Compound & Space group & Case & experiment & Functional & Remark & Average volume per atom [Å³ per atom] \\
\hline
LiAg4Zn4 & I4/mmm & - & - & MACE-MPA-0 (machine-learned potential) & - & 15.9 \\
Pd$_5$NiGe$_4$ & Pm, #6 & - & - & DFT (r2SCAN) & - & 15.6 \\
Pt$_4$Co$_4$Ga & I4/mmm, #139 & - & - & hybrid DFT (HSE06) & - & 14.1 \\
BaNiSn$_2$ & Cmcm, #63 & - & - & hybrid DFT (HSE06) & - & 26.0 \\
MnAu$_8$Cu$_2$ & C2/m, #12 & biaxially strained by +0.75% in the (100) plane & - & DFT (PBEsol) & - & 15.8 \\
Ti$_7$Te & Fm$\bar{3}$m, #225 & P = 12 GPa & - & SevenNet-0 (machine-learned potential) & - & 16.1 \\
Y$_2$Ga$_4$AlBN$_8$ & Amm2, #38 & - & - & DFT (r2SCAN) & - & 11.6 \\
Mo$_2$ZnO$_4$ & Fd$\bar{3}$m, #227 & under uniaxial strain of -1.5% in the [110] direction & - & PET-MAD-S 1.6 (machine-learned potential) & - & 11.1 \\
PtBi2 & C2/m & - & PtBi2 (Pa-3): volume = 25.09 Å³/atom (diffraction) & DFT (r2SCAN) & - & 26.2 \\
Zr2GaB & R-3m & +0.5% biaxial strain in the (11-20) plane & - & SevenNet-l3i5 (machine-learned potential) & - & 18.0 \\
Ru$_3$RhCo$_6$ & P3m1, #156 & under uniaxial strain of +3% in the [1$\bar{1}$00] direction & - & DFT (r2SCAN) & doubtful & 12.2 \\
C$_{12}$H$_{14}$Cl$_2$N$_2$O$_8$ & P$\bar{1}$, #2 & - & volume = 10.17 Å³/atom (120 K, diffraction) & r²SCAN+rVV10 & - & 9.8 \\